First-principles data

Compound; Space group; Theory; Mean atomic volume [Å^3/atom]; experiment
La6MnTe2 (lanthanum manganese telluride); #189; r2SCAN+rVV10; 32; -
C13H15O4P; P21; r2SCAN+rVV10; 9; -
Pd-Au-Ga compound PdAu3Ga3; #12; r2SCAN; 18; -
Ba-Rh-Ag-Au compound Ba6RhAgAu; #163; r2SCAN; 47; -
BaNiCo2Cl8 (barium nickel cobalt chloride); #147; r2SCAN+U; 24; -
LiAgRhF6 (lithium silver rhodium fluoride); #163; r2SCAN; 13; -
Dy2Mo3O10(SeO3)2·H2O; #11; r2SCAN; 13; volume 13.03 Å³/atom (293 K, diffraction)
Fe-Ir compound FeIr5; #65; r2SCAN; 14; -
ordered TiTa0.5Nb0.5; #63; r2SCAN; 18; -
CaBiSbO6; #163; r2SCAN; 14; -
ScTaNi4Al2; P4/mmm; r2SCAN; 13; -
Ca-Ag-Au-Sn compound Ca2AgAu4Sn3; #115; r2SCAN; 24; -
Ag-Au-Bi compound Ag6Au5Bi; #65; r2SCAN; 18; -
Sc6Mg2O (scandium magnesium oxide); #225; r2SCAN; 21; -
Zr3C; Immm; r2SCAN; 19; -
La-Ni-Al compound La3Ni4Al7; #12; r2SCAN; 18; -
Sr-Mg-Cu compound SrMg2Cu; #63; r2SCAN; 25; -
BaMn3Cr4O12 (barium manganese chromium oxide); #204; r2SCAN+U; 10; -
Pd31Si12 (palladium silicide); #150; r2SCAN; 14; -
Rb3NaU2Se6; C2/m; r2SCAN+rVV10; 31; -
Mg2TaCo5B2; P4/mbm; r2SCAN; 11; -
Sr-Y-Fe compound SrY3Fe; #221; r2SCAN; 33; -
Ta-Co-Zn compound TaCo4Zn; #216; r2SCAN; 12; -
Mg-Pt-In compound Mg4Pt5In; #123; r2SCAN; 16; -